Simulation summary

| compound | symmetry | case | theory | result | lab value |
|---|---|---|---|---|---|
| F₂MnNiO₂ | P2/c | - | r2SCAN+U | maximum on-site magnetic moment 2.51 Bohr magnetons; volume magnetization μ0M 0.00 T; energy by which FM order is favored over the best competing order -18 meV per magnetic atom | - |
| GeTe | Pnma | - | r2SCAN+rVV10 | calculated VBM–CBM gap 0.30 eV | GeTe (R3m): optical gap = 0.8 eV (crystalline, approximate absorption edge, probably Burstein-shifted above the true gap) |
| ordered CaSn₀.₅Si₀.₅O₂Br | P1̄ | - | r2SCAN+rVV10 | average volume per atom 19.9 Å³/atom | - |
| manganese(II) niobate (MnNb₂O₆) | P4₂/mnm | gap: HSE06, wavelength: 193, thickness: 500 | an independent-particle absorption spectrum (r2SCAN+U, shifted to HSE06's gap) | calculated offset of the absorption edge above Eg 0.22 eV; real refractive index (193 nm) 2.05; birefringence at a wavelength of 193 nm 0.261 | - |
| AgNaSe₂ | C2/m | - | HSE06 | calculated VBM–CBM gap 0.00 eV | - |
| Ag2MgSiTe4 | I-4 | temperature: 300 | Boltzmann equation in PET-MAD, on a structure that the potential relaxed and DFT didn't | fractional contribution of the wave-like channel to κph at T = 300 K from the BTE using a machine-learning potential (MLP) 5.59 %; relative contribution of four-phonon processes to the scattering of heat-carrying modes at 300 K, from the Boltzmann transport equation with a machine-learned potential 18.3 %; Λ50 at 300 K (phonon BTE, MLIP) 54.7 nm; lattice thermal conductivity κa at 300 K (Boltzmann transport, ML potential) 1.33 W m⁻¹ K⁻¹; b-axis lattice thermal conductivity at 300 K (machine-learned interatomic potential, phonon BTE) 1.33 W m⁻¹ K⁻¹; κL along c at 300 K (MLIP-BTE) 1.42 W m⁻¹ K⁻¹ | - |
| GeNiS | Pca2₁ | - | r2SCAN+rVV10 | density 6.18 g/cc; energy relative to competing phases 8 meV atom⁻¹; cohesive energy 4.45 eV/atom | - |
| CaCu2O3 | Pmma | - | r2SCAN+U | net magnetization 0.00 Bohr magnetons per atom | - |
| O₂Si₉Y | P3̄m1 | - | r2SCAN | average volume per atom 18.3 Å³/atom | - |
| CaMg2H6 | P-31m | temperature: 300 | r2SCAN | c-axis lattice thermal conductivity at 300 K from the Boltzmann transport equation with r2SCAN 8.58 W m⁻¹ K⁻¹; r2SCAN gain in phonon thermal conductivity at 300 K with all elements monoisotopic 2.8 % | - |
| IrRh₃S₆ | P1̄ | - | r2SCAN+rVV10 | average volume per atom 15.6 Å³/atom | - |
| B3 magnesium monosulfide | - | - | first-order quasi-harmonic phonons in HSE06 (with r2SCAN's k-mesh correction) | quasi-harmonic atomic volume at 300 K (HSE06) 22.89 Å³/atom; proportion of the positive thermal expansion contribution cancelled by negative-Grüneisen phonons at 300 K in HSE06 33 % | MgS (Fm-3m): volume = 17.61 Å³/atom (diffraction) |
| ordered Mg₀.₂Cd₀.₈Te | I4̄m2 | - | r2SCAN+rVV10 | density 5.37 g/cc; energy relative to competing phases 1 meV atom⁻¹; cohesive energy 2.58 eV/atom | - |
| NaTiOF3 | Ama2 | - | r2SCANh, of the electrons alone, at long wavelengths | birefringence Δn 0.292; index of refraction (n) 1.604 | - |
| O₂SScY | P3m1 | temperature: 300, grain: 20 | Boltzmann equation in PET-MAD, on a structure that the potential relaxed and DFT didn't | mean phonon thermal conductivity κph at 300 K and 20 nm grain size from the Boltzmann transport equation with a machine-learned interatomic potential 4.04 W m⁻¹ K⁻¹ | - |
| ordered BaHf₀.₂₅Ti₀.₇₅O₃ | I4mm | - | r2SCAN with independent particles and HSE06's gap, at 589 nm | birefringence at 589 nm (if below the direct band gap) 0.042; refractive index at 589 nm (for photon energies below the direct gap) 2.25 | - |
| LiCa7Y2BiS4F16 | Cmcm | - | r2SCAN+rVV10 | net magnetization 0.00 Bohr magnetons per atom | - |
| NiAs-type magnesium polonide | - | - | r2SCAN+rVV10 | average volume per atom 28.5 Å³/atom | - |
| Mo₃O₁₂Rb₂Ti | C2 | - | r2SCAN | density 3.60 g/cc; energy relative to competing phases 25 meV atom⁻¹; cohesive energy 5.55 eV/atom | - |
| Bi₉Te | R3m | - | r2SCAN+rVV10 | width of the hyperbolic energy window 0.00 eV; C* 1; CIE L* 94; a* 0.00; CIE 1976 colour parameter b* 1; lowest plasma energy ħω_p over all polarisations 3.47 eV | - |
| Bi₄Cu₃La₃ | I4̄3d | - | r2SCAN+rVV10 | density 9.52 g/cc; cohesive energy 4.31 eV/atom | - |
| CmScRh₂ | P4/mmm | - | r2SCAN | average volume per atom 18.6 Å³/atom | - |
| FeO₄Pr | C2/c | - | r2SCAN | density 5.94 g/cc | - |
| In2UN4 | Fd-3m | - | r2SCAN | net magnetization 0.00 Bohr magnetons per atom | - |